RbZn2AsTe (I4mm) | HSE06 | ΔH$_f$: -0.62 eV per atom
lithium platinum silicide Li$_2$PtSi (F$\bar{4}$3m, no. 216) | r2SCAN | density ρ: 7.78 g/cc | energy above the convex hull of competing phases: -7 meV atom⁻¹ | cohesive energy per atom: 4.08 eV per atom | D(E$_F$): 0.32 per eV per atom
chalcopyrite magnesium silicon arsenide (I$\bar{4}$2d, no. 122) | r2SCAN | calculated energy gap: 1.50 eV; vs experiment: band gap = 1.83 eV
zirconium chromium hydride ZrCr$_2$H$_4$ (I4$_1$/a, no. 88) | r2SCAN | density ρ: 5.46 g/cc | energy above the convex hull of competing phases: 52 meV atom⁻¹ | cohesive energy per atom: 3.36 eV per atom | D(E$_F$): 0.26 per eV per atom